Calculated properties

| Compound | Symmetry | System | Theory | Remark | Result | experiment |
|---|---|---|---|---|---|---|
| rhombohedral InGaZnO4 | R3m, No. 160 | biaxially strained by +2% in the (0001) plane | vdW-DF-C09 | - | energy relative to the unstrained structure 7.165 meV atom⁻¹; half-trace of the in-plane stress tensor (compression negative) 4.540 GPa | - |
| MgZnSe2 | R-3m | -2.4% biaxial strain in the (10-10) plane | ωB97X | - | theoretical band-gap energy 5.46 eV | - |
| trigonal Cu2Al3 | P-3m1, No. 164 | under uniaxial strain of -1% in the [11-20] direction | PET-MAD-S 1.6 (machine-learned potential) | without LO-TO splitting | highest optical phonon frequency at Γ 359 1/cm | - |
| tetragonal TaNbWRu | P4mm, No. 99 | - | optB88-vdW | - | mean atomic volume 16.5 Å3/atom | - |
| monoclinic Mg3VO4 | P2/c, No. 13 | - | PBEsol+DMFT | - | largest paramagnetic-state d-shell local moment at long times 2.907 μ_B; largest instantaneous d-shell magnetic moment 2.983 μ_B | - |
| triclinic As4Se7 | P-1, No. 2 | - | rev-vdW-DF2 | - | DOS within ~0.4 eV of EF 0.293 states/eV per atom | - |
| monoclinic RbAg2AuS2 | C2/m, No. 12 | biaxially strained by -1.6% in the (010) plane | r2SCAN+rVV10 | - | mean atomic volume 25.9 Å3/atom | - |
| monoclinic Ca2ZrSnN4 | P2/m, No. 10 | under 4 GPa | HISS | - | theoretical smallest direct gap 2.877 eV | - |
| InGaN2 | P3m1 | -3% uniaxial strain along [0001] | PBEsol | without LO-TO splitting | highest optical phonon frequency at Γ 661 1/cm | - |
| monoclinic ordered MgS0.5Se0.25Te0.25 | C2/m, No. 12 | - | LDA | doubtful | electron effective mass 0.27 m_0 | - |
| trigonal BaMgAu2Al2 | P-3m1, No. 164 | - | r2SCAN+SOC | - | DOS within ~0.2 eV of EF 0.383 states/eV per atom | - |
| tetragonal MoSi2 | P4/mmm, No. 123 | constrained to the FeSi2 lattice | PBEsol+DMFT | - | theoretical band-gap energy 0.00 eV | - |
| hexagonal ScTi2Zn6 | P6/mmm, No. 191 | - | TM | - | theoretical band-gap energy 0.00 eV | - |
| MoPt2Se4Te2 | P-3m1 | - | HISS | - | net spin moment 0.28 Bohr magnetons per atom | - |
| Zr2CoSi2 | C2/m | -1% uniaxial strain along [100] | r²SCAN | - | lowest optical phonon frequency at Γ (imaginary shown as negative) 125.1 1/cm | - |
| rhombohedral BaSrPdZn | R3m, No. 160 | constrained to the BaSrPdAl lattice | r2SCAN+SOC | - | DOS within ~0.2 eV of EF 0.661 states/eV per atom | - |
| cubic ordered Ge0.375Sn0.625 | P-43m, No. 215 | - | r²SCAN | - | mean atomic volume 30.4 Å3/atom | - |
| orthorhombic Mg5TiAl2 | C222, No. 21 | - | PBEsol | - | DOS within ~0.4 eV of EF 0.684 states/eV per atom; spin polarization near the Fermi level 5.63 %; shear modulus (VRH average) 22.21 GPa; Hill-averaged Young's modulus 58.58 GPa; frequency of the highest optical mode at Γ in the computed cell 298.9 1/cm; maximum site-projected spin moment 0.741 μ_B | - |
| Ta4InC2P | P-6m2 | - | PBEsol | - | enthalpy of formation -0.66 eV/atom | - |
| CdSnO3 | Cmcm | - | AM05 | - | mean atomic volume 12.1 Å3/atom | - |
| orthorhombic BiMoN3 | Cmcm, No. 63 | - | HSE06 | without LO-TO splitting | highest optical phonon frequency at Γ 935 1/cm | - |
| ScRuNiIn | F-43m | - | MACE-MPA-0 (machine-learned potential) | - | mean atomic volume 16.2 Å3/atom | - |
| rhombohedral ordered K0.5Li0.5SnBr3 | R3, No. 146 | - | r²SCAN | - | hole effective mass (harmonic mean over directions) 0.705 m_0 | - |
| double perovskite Sr2CrSbO6 | C2/m, No. 12 | - | HSE06 | - | maximum site-projected spin moment 2.592 μ_B | Sr2CrSbO6 (P-1): ordered moment = 2.368 μB (for Cr, 2 K, neutron powder diffraction) |